Computed values

We ran DFT-r2SCAN on Rb2PtAs2 (Pnma) and found that its atomic volume is 34.6 A^3/atom.
When CsLiOs2O6 (P63/mmc) is calculated with DFT-r2SCAN, the atomic volume is 13.8 A^3/atom.
When Zr6Ta3Mo2C9 (I4/mmm) is calculated with DFT-r2SCAN, the atomic volume is 12.8 A^3/atom.
Experiment gives Zn2Mo3O8 (P63mc) a volume of 11.06 Å³/atom (293 K, diffraction). When Zn2Mo3O8 (R3m) is calculated with r2SCAN+D4, the atomic volume is 11.5 A^3/atom.
We ran r2SCAN+U on MnCl2 (P42/nmc) and found that its atomic volume is 27.2 A^3/atom.
Experimentally, NaSnN (P63mc) has a volume of 17.44 Å³/atom (220 K, diffraction). When NaSnN (P63mc) is calculated with vdW-DF3-opt2, the atomic volume is 17.5 A^3/atom.
We ran DFT-PBE on Ti4Rh (I4/mmm) and found that its atomic volume is 16.3 A^3/atom.
In the lab, ErPdTl (P-62m) shows a volume of 21.24 Å³/atom (diffraction). When ErPdTl (P-62m) is calculated with DFT-PBE, the atomic volume is 22.2 A^3/atom.
When TiNi5 (P6/mmm) is calculated with DFT-PBE, the atomic volume is 12.3 A^3/atom.
We ran DFT-r2SCAN on Li3PtH6 (P-3m1) and found that its atomic volume is 9.9 A^3/atom.
Measurements on Sm2O3 (C2/m) find a volume of 14.97 Å³/atom (diffraction). We ran DFT-r2SCAN on Sm2O3 (P6322) and found that its atomic volume is 16.7 A^3/atom.
When Ta2Ni3Ir2Pt (P21/m) is calculated with DFT-r2SCAN, the atomic volume is 13.7 A^3/atom.
When TlAlSe2 (I4/mcm) is calculated with HSEsol, the atomic volume is 25.4 A^3/atom.
We ran DFT-r2SCAN on VCo4Be5 (P4/mmm) and found that its atomic volume is 9.0 A^3/atom.
When KBa2Tl (Fm-3m) is calculated with DFT-r2SCAN, the atomic volume is 44.5 A^3/atom.
When BaMg4GeSb2 (P4/mmm) is calculated with HSEsol, the atomic volume is 26.7 A^3/atom.
When Sr2CoO3F (Fmm2) is calculated with r2SCAN+U, the atomic volume is 13.6 A^3/atom.
When Mn2FeAsO8 (Cmmm) is calculated with r2SCAN+U, the atomic volume is 9.5 A^3/atom.
Experiment gives NaBa2ReO6 (Fm-3m) a volume of 14.18 Å³/atom (diffraction). When NaBa2ReO6 (Fm-3m) is calculated with r2SCAN+rVV10, the atomic volume is 14.1 A^3/atom.
We ran r2SCAN+rVV10 on PoTe2 (P-3m1) and found that its atomic volume is 35.4 A^3/atom.
We ran r2SCAN+rVV10 on TiNiAs (P4/nmm) and found that its atomic volume is 13.7 A^3/atom.
When Li2GaAlO4 (P2/m) is calculated with DFT-PBE, the atomic volume is 8.7 A^3/atom.
When CsCdI3 (Fmmm) is calculated with DFT-HSE06, the atomic volume is 94.0 A^3/atom.
We ran DFT-r2SCAN on Sc2Si2B (Cmmm) and found that its atomic volume is 16.2 A^3/atom.
We ran r2SCAN+rVV10 on CsKI3 (I4/mmm) and found that its atomic volume is 49.1 A^3/atom.
We ran r2SCAN+rVV10 on MnO(SO4) (C2/c) and found that its atomic volume is 10.9 A^3/atom.
When LaMgPdHg (Cmc21) is calculated with DFT-PBE, the atomic volume is 23.5 A^3/atom.
When Sr2CuO2F2 (Cmce) is calculated with DFT-r2SCAN, the atomic volume is 14.2 A^3/atom.
In the lab, Na3ScF6 (P21/c) shows a volume of 13.20 Å³/atom (diffraction). When Na3ScF6 (Fm-3m) is calculated with DFT-r2SCAN, the atomic volume is 14.2 A^3/atom.
We ran DFT-r2SCAN on Li4CuTeO6 (C2/m) and found that its atomic volume is 9.9 A^3/atom.
We ran DFT-r2SCAN on Na2NiCoO4 (P2/c) and found that its atomic volume is 9.5 A^3/atom.
In the lab, ThCu2P2 (P-3m1) shows a volume of 18.18 Å³/atom (diffraction). When ThCu2P2 (Pnma) is calculated with DFT-r2SCAN, the atomic volume is 17.1 A^3/atom.